DFT results

| Crystal | Space group | Case | Theory | Result | observed |
|---|---|---|---|---|---|
| niobium iron antimonide half-Heusler | - | - | AM05 | total magnetic moment per atom 0.00 μB/atom | - |
| chalcopyrite zinc germanium diphosphide | #122 | - | DFT (PBE) | mean atomic volume 20.5 Å3/atom | volume 20.05 Å³/atom (diffraction) |
| spinel MnCr2S4 | Fd-3m | - | optB86b-vdW | formation energy from the elements -0.76 eV/atom | - |
| monoclinic lithium zirconium oxide | #15 | - | hybrid DFT (HSE06) | calculated lowest direct bandgap 5.60 eV | smallest direct gap 5.5 eV (powder, UV-vis diffuse reflectance) |
| cubic cadmium monosulfide | #216 | - | rev-vdW-DF2 | isotropic shear modulus 16.2 GPa; isotropic Young's modulus 44.3 GPa; polycrystalline Poisson's ratio ν 0.371; elastic stiffness constant C11 68.7 GPa; elastic stiffness constant C12 51.3 GPa; elastic stiffness constant C13 51.3 GPa | CdS (P63mc): Young's modulus 45 GPa; CdS (hexagonal, P63mc): shear modulus 15 GPa (polycrystal, 293 K), Poisson's ratio 0.38 (293 K, polycrystal average from single-crystal data) |
| CeS (cerium monosulfide) | #225 | - | AM05 | isotropic shear modulus 55.3 GPa; isotropic Young's modulus 139 GPa; polycrystalline Poisson's ratio ν 0.260; elastic stiffness constant C11 264 GPa; elastic stiffness constant C12 13.1 GPa; elastic stiffness constant C13 13.1 GPa | - |
| CaZnOS (calcium zinc oxysulfide) | #186 | with r2SCAN cell and atomic positions | QSGW with the vertex | calculated band gap 4.83 eV | band gap 3.7 eV (hexagonal) |
| Cu4O3 | I41/amd | - | BEEF-vdW | mean atomic volume 12.7 Å3/atom | volume 12.09 Å³/atom (diffraction) |